First-principles data

formula & space group & system & experiment & functional & average volume per atom [Å^3/atom] \\
\hline
AlTi2C MAX phase & - & pressure: 5 GPa & - & PBEsol & 13.2 \\
tetragonal Pt2Mo5Ti & P-4m2, no. 115 & - & - & PBEsol & 15.3 \\
cubic ZnTe & F-43m, no. 216 & - & volume 28.22 Å³/atom (diffraction) & PBEsol & 27.9 \\
hexagonal Pt3Zr & P6_3/mmc, no. 194 & - & Pt3Zr (Pm-3m): volume 15.88 Å³/atom (diffraction) & PBEsol & 16.0 \\
L12 Pd3Ti & - & ε_[001] = -1.6%, uniaxial & unstrained Pd3Ti (Pm-3m): volume 13.94 Å³/atom (diffraction) & vdW-DF-cx & 14.4 \\
trigonal CuScS2 & P3m1, no. 156 & - & volume 18.40 Å³/atom (diffraction) & LAK & 18.9 \\
AuCu3-type Ga3Sc & - & biaxially strained by -0.75% in the (111) plane & unstrained Ga3Sc (Pm-3m): volume 17.17 Å³/atom (diffraction) & PBEsol & 16.5 \\
hexagonal Co6WNb & P-6m2, no. 187 & - & - & r2SCAN & 11.4 \\
TiSiC2 & P-4m2 & - & - & PET-OMAD-S (machine-learned potential) & 11.7 \\
rock-salt CaO & Fm-3m & - & volume 13.95 Å³/atom (298 K, diffraction) & revPBE+D3(BJ) & 13.6 \\
Heusler SnNi2Hf & - & - & volume 15.19 Å³/atom (diffraction) & PBEsol & 14.8 \\
tetragonal Rh2LaB2C & I4/mmm, no. 139 & - & - & PBEsol & 12.7 \\
Al3BP4 & P-43m & - & - & PET-OMat-S (machine-learned potential) & 18.3 \\
bcc Nb & - & pressure: 8 GPa & Nb (Im-3m) at ambient pressure: volume 18.56 Å³/atom (diffraction) & r2SCAN & 17.3 \\
cubic TaKO3 & Pm-3m, no. 221 & biaxially strained by +1.2% in the (001) plane & unstrained TaKO3 (Pm-3m): volume 12.69 Å³/atom (298 K, diffraction) & PET-OMat-S (machine-learned potential) & 13.3 \\
tetragonal AlRhRuW & P4mm, no. 99 & - & - & r2SCAN & 14.0 \\